DFT results

Formula  Space group  Case  Method  Remark  Result  lab value
B20 CoSi  #198  +2.4% biaxial strain in the (111) plane  B3LYP  doubtful: the step to a band edge, which was taken from another method's bands, may not hold here  theoretical electronic band gap 0.56 eV  -
hexagonal GeSe  #194  -  PET-OMat-S (machine-learned potential)  doubtful: it includes the strain energy of another functional's geometry  formation energy per atom -0.16 eV atom⁻¹  GeSe (Pnma): formation enthalpy = -50.3 kJ/mol (298.15 K, fluorine combustion calorimetry)
rhombohedral La$_{2}$Au$_{4}$AgPb  #166  on the lattice of La2Au4AgGa  GGA-PBE  -  density of states within about 0.2 eV of the Fermi energy 0.462 states/eV per atom  -
rhombohedral WMoN$_{2}$  #146  -  GGA-PBEsol  -  softest optical mode frequency at q = 0 (negative if unstable) 129.3 cm^-1  -
rhombohedral MgZnO$_{2}$  #160  +1.5% biaxial strain in the (0001) plane  GGA-PBE  -  theoretical E$_{g}$^dir 1.587 eV  MgZnO2 (alloy, P63mc): band gap = 4.5 eV (film)
tetragonal InGaN$_{2}$  #115  -  LDA  without LO-TO splitting  highest optical phonon frequency at Γ 622 cm^-1  -
orthorhombic MgHg$_{2}$O$_{3}$  #36  -  MACE-MPA-0 (machine-learned potential)  -  formation energy per atom -1.15 eV atom⁻¹  -
hexagonal InSn  #194  -0.5% biaxial strain in the (11-20) plane  GGA-PBEsol  -  cell volume per atom 28.1 Å^3/atom  -